Computed values

compound; symmetry; case; experiment; method; average volume per atom [A^3/atom]
zinc-blende aluminum antimonide; -; at 3 GPa; AlSb (F-43m) at ambient pressure: volume 28.86 Å³/atom (diffraction); LDA; 27
Sr2ZrTiO6; P4mm; -; -; MACE-MPA-0 (machine-learned potential); 14
InCdScO4; R3m; at 7.5 GPa; -; LDA; 13
rutile NiF2; P42/mnm; +0.8% biaxial strain in the (001) plane; unstrained NiF2 (P42/mnm): volume 11.12 Å³/atom (diffraction); r2SCAN; 11
Al2Ga; P-3m1; +1.2% biaxial strain in the (0001) plane; -; r2SCAN; 16
SnCoNa2O4; C2/m; -1% biaxial strain in the (001) plane; -; r2SCAN; 11
Zr3HfN4; P4/mmm; -; -; PET-MAD-S 1.6 (machine-learned potential); 12
GaInAsSb; Pmm2; +2.4% biaxial strain in the (001) plane; -; PET-MAD-S 1.6 (machine-learned potential); 29
CuKH2O2; C2; -; -; LDA; 12
AlGaAsSb; P3m1; -1.6% uniaxial strain along [0001]; -; LDA; 25
zinc-blende GaSb; F-43m; -; -; PBE; 30
TiHf2C3; P2/m; -; -; PET-OMat-S (machine-learned potential); 12